Task: estimate the r²SCAN result for tetragonal CaZn2N2 (I4/mmm, no. 139).
Answer: calculated minimum direct energy gap 0.48 eV
Experiment gives CaZn2N2 (crystalline CaZn2N2, P-3m1) a band gap of 1.9 eV (powder, 300 K, optical absorption).

Task: estimate the HSE result for tetragonal Cs3LuCl6 (I4/m, no. 87).
Answer: calculated minimum direct energy gap 6.49 eV

Q: What does HSE give for SiOS (R-3)?
A: The calculated minimum direct energy gap is 5.44 eV.

Task: estimate the HSE result for monoclinic Hg2TeI2 (Cc, no. 9).
Answer: calculated minimum direct energy gap 2.01 eV, density ρ 6.23 g/cm3 and decomposition energy ΔEd (compound minus competing phases) 19 meV per atom

Q: What does HSE give for trigonal KTaCl6 (potassium hexachlorotantalate(V)) (P312, no. 149)?
A: The calculated minimum direct energy gap is 4.21 eV.

Task: estimate the r²SCAN result for tetragonal Cs2HgCl4 (cesium tetrachloromercurate) (I4/mmm, no. 139).
Answer: calculated minimum direct energy gap 3.12 eV

Task: estimate the HSE06+D3 result for tetragonal MnGeP2 (manganese germanium diphosphide) (I-42d, no. 122).
Answer: calculated minimum direct energy gap 2.33 eV and density ρ 3.89 g/cm3

Task: estimate the r²SCAN result for rhombohedral Li3GaH6 (R-3, no. 148).
Answer: calculated minimum direct energy gap 3.47 eV